DFT results

| Compound | Space group | System | measured | Method | Result |
|---|---|---|---|---|---|
| PtBe4Al | R-3m | (01-12) surface | - | DFT (r2SCAN) | surface energy γ 1.80 J/m2 |
| ordered Cd0.5Zn0.5Sb2 | P41 | temperature: 300 | - | Boltzmann equation in PET-MAD, on a structure that the potential relaxed and DFT didn't | wave-like tunneling fraction of κ_L at 300 K from the Boltzmann transport equation with a machine learning potential 2.34 %; four-phonon scattering rate normalized to the total rate for heat-carrying phonons at 300 K (BTE with MLP force constants) 9.8 %; mean free path above which phonons carry half of the heat at 300 K (Boltzmann transport, machine-learned potential) 161.5 nm; a-axis lattice thermal conductivity at 300 K (BTE, machine-learned potential) 3.97 W/(m K); MLIP-BTE κ_l ∥ b at 300 K 3.97 W/(m K); κ_L along c at 300 K (MLIP-BTE) 3.10 W/(m K) |
| CsAgCuTaTe4 | Ama2 | - | - | Boltzmann equation in the hybrid HSE06 | mode-averaged relative phonon linewidth ⟨Γ/ω⟩ (HSE06 + BTE, 300 K) 11.38 % |
| MnTl2TeO6 | P-31c | - | - | DFT (r2SCAN) | density 6.54 g/cc; E_hull (compound itself excluded from the hull) -48 meV per atom; cohesive energy 4.03 eV/atom |
| W5Nb4La4O27 | P-3c1 | - | - | DFT (r2SCAN) | K_0 188 GPa |
| SiB2O5 | C2 | - | - | DFT (r2SCAN) | atomic volume 9.7 Å³ per atom |
| Na4Tl4Al6Si6O24BrF | P23 | temperature: 300 | - | Boltzmann equation in the hybrid HSE06 | average lattice thermal conductivity at 300 K from the Boltzmann transport equation (HSE06) 1.18 W/(m K); smallest eigenvalue of κ_lat (HSE06, phonon BTE, T = 300 K) 1.18 W/(m K); lattice thermal conductivity anisotropy ratio κ_max/κ_min at 300 K (BTE, HSE06) 1.00; mean fractional phonon linewidth ⟨Γ/ω⟩ at T = 300 K from HSE06 5.0 %; HSE06 coherence fraction κ_C/(κ_P + κ_C) at 300 K 52 % |
| Ca3Cr2Si3O12 | Ia-3d | - | volume 10.79 Å³/atom (diffraction) | DFT (r2SCAN) | atomic volume 10.8 Å³ per atom |
| BeRu2Si | Fm-3m | spin-orbit: if heavy | - | r2SCAN with the coupling to phonons | r2SCAN electronic specific heat coefficient γ, including any spin-orbit correction 8.59 mJ/(mol K²) |
| CaNaI3 | Fddd | - | - | DFT (r2SCAN) | K_0 12 GPa |
| Tl3ReO6 | P-1 | - | - | DFT (r2SCAN) | magnetic moment per atom 0.00 μ_B/atom |
| ZrTiO4 | P21212 | - | - | Boltzmann equation in the hybrid HSE06 | wave-like tunneling fraction of κ_L at 300 K from the Boltzmann transport equation with HSE06 20.50 %; lattice thermal conductivity anisotropy ratio κ_max/κ_min at 300 K (BTE, HSE06) 1.52; smallest eigenvalue of κ_lat (HSE06, phonon BTE, T = 300 K) 2.78 W/(m K); mode-averaged relative phonon linewidth ⟨Γ/ω⟩ (HSE06 + BTE, 300 K) 4.76 %; average lattice thermal conductivity at 300 K (HSE06) 3.6 W/(m K) |
| KYSnS4 | P21 | - | - | HSEsol | magnetic moment per atom 0.00 μ_B/atom |
| ZnLa2Sb4 | P-4m2 | spin-orbit: if heavy | - | Ziman's formula (on r2SCAN's electron-phonon coupling, with PBEsol's spin-orbit correction) | phonon-limited TCR at 300 K (r2SCAN, including any SOC correction) 0.344 % per K |
| 2H-WS2 | - | - | band gap 1.4 eV (layered van der Waals crystal, 300 K, ionic liquid-gated ambipolar transistor transfer curves) | r2SCAN+rVV10 | calculated E_gap 1.13 eV |
| RuTiO4 | Cmmm | - | - | DFT (r2SCAN) | magnetic moment per atom 0.00 μ_B/atom |
| Au3AsS3 | R3c | temperature: 600, carriers: electrons, doping: 19 | - | r2SCAN's bands with HSE06's correction to the gap (with spin-orbit coupling) | calculated SOC-corrected band gap 2.16 eV |
| half-Heusler BiCoZr | - | temperature: 900, bands: hse06, carriers: holes, doping: 19 | - | AMSET without the carriers' screening of phonons (r2SCAN's bands fitted to HSE06's, with spin-orbit coupling) | Seebeck coefficient calculated with AMSET at 900 K and a hole concentration of 10¹⁹ cm⁻³ 535 μV K⁻¹; peak thermoelectric power factor (PF) for holes calculated with AMSET at 900 K 58.1 μW/(cm K²); maximum p-type power factor along the best axis at 900 K from AMSET 58.1 μW/(cm K²); best-to-worst-axis S²σ ratio at 900 K from AMSET, at the hole concentration that maximises the best-axis S²σ 1.0; p-type zT_max at 900 K for an assumed κ_lat 1.75 |
| ReMoCaKO8 | P2/c | - | - | an optimally tuned hybrid with spin-orbit coupling | calculated E_gap 5.44 eV |
| wurtzite BAs | P63mc | - | - | HSEsol | magnetic moment per atom 0.00 μ_B/atom |
| Ni13O14 | R-3 | double counting: following, bands: r2scan, kelvin: 600 | - | r2SCAN+DMFT at 600 K | sensitivity of the electrical resistivity to a factor-of-ten decrease in the assumed scattering rate 8 %; paramagnetic PF (DMFT, 600 K) 9.3 μW/(cm K²); electronic contribution to the thermal conductivity of the paramagnetic phase at 600 K (DMFT) 2.4 W/(m K) |
| MoTaAs2 (10-11) surface | P-6m2 | - | - | DFT (r2SCAN) | surface energy γ 1.73 J/m2 |
| Ti4ScC4O (100) surface | P42/m | - | - | DFT (r2SCAN) | surface energy γ 1.95 J/m2 |
| K4O2Br2 | I4/mmm | - | - | r2SCAN+rVV10 | shear modulus 11 GPa; tensile modulus 29 GPa |